Crystal & Space group & System & measured & Functional & Result \\
\hline
BiSbSTeSe & Cm & +2% biaxial strain in the (100) plane, other dimensions held & - & B1WC & calculated minimum direct energy gap 0.774 eV \\
InGaAs$_{2}$ & Cm & ε$_{biax}$ = -0.75% in the (001) plane & Ga0.5In0.5As (alloy, F-43m): band gap = 0.72 eV (polycrystal, 300 K, direct, n = 5e16 to 2.5e18 cm-3, photoconductivity) & HISS & calculated minimum direct energy gap 1.139 eV; strain-induced change in total energy 1.157 meV/atom; ⟨σ$_{∥}$⟩ (tension positive) -0.998 GPa \\
CsKAs$_{2}$O$_{4}$ & C2 & constrained to the CsKSb$_{2}$O$_{4}$ lattice & - & HSE & calculated minimum direct energy gap 3.686 eV \\
BaCdO$_{2}$ & P3$_{1}$21 & - & - & BEEF-vdW & calculated minimum direct energy gap 1.694 eV \\
Cd$_{2}$Sc$_{3}$InO$_{8}$ & R$\bar{3}$m & ε$_{biax}$ = -3.6% in the (0001) plane, all other strains zero & - & HSE & calculated minimum direct energy gap 4.402 eV \\
Ca$_{3}$Ga$_{2}$O$_{6}$ & I4/mmm & - & - & DD-r²SCANH & calculated minimum direct energy gap 5.439 eV \\
Mg$_{2}$CdZn$_{3}$O$_{6}$ & P3m1 & - & - & N12 & calculated minimum direct energy gap 1.652 eV \\
ScHBr$_{2}$ & P6$_{3}$/mmc & constrained to the LuHBr$_{2}$ lattice & - & rev-vdW-DF2+U+SOC & calculated minimum direct energy gap 2.406 eV \\
Rb$_{2}$AuCuSe$_{2}$ & C2/m & - & - & WC & calculated minimum direct energy gap 1.413 eV \\
Ga2TeSe & R3m & +3% biaxial strain in the (0001) plane & GaTe0.5Se0.5 (alloy, monoclinic, C2/m): band gap = 1.8 eV (nanostructure, photoluminescence) & HSE06+D3 & calculated minimum direct energy gap 0.825 eV; strain-induced change in total energy 14.61 meV/atom; ⟨σ$_{∥}$⟩ (tension positive) 2.740 GPa \\
Mg$_{2}$CdZnSe$_{4}$ & Amm2 & - & - & RS-DDH & calculated minimum direct energy gap 2.858 eV \\
CsZnSb & P$\bar{6}$m2 & - & - & r²SCAN+D3(BJ) & calculated minimum direct energy gap 0.821 eV \\
B$_{4}$PAsSb$_{2}$ & Pmm2 & at 12 gigapascals & - & HSE & calculated minimum direct energy gap 0.809 eV \\
NaGaGeO$_{4}$ & I$\bar{4}$ & - & - & GGA-PBEsol & calculated minimum direct energy gap 3.470 eV \\
cubic CdS & F$\bar{4}$3m & strained +4.5% in shear between [110] and [001] & unstrained CdS (zincblende, F-43m): band gap = 2.4 eV (300 K, direct) & PBEsol+D3(BJ)+SOC & calculated minimum direct energy gap 0.833 eV \\
Ga5AlP4As2 & P3m1 & +2% uniaxial strain along [11-20] & - & M06-SX & calculated minimum direct energy gap 1.616 eV \\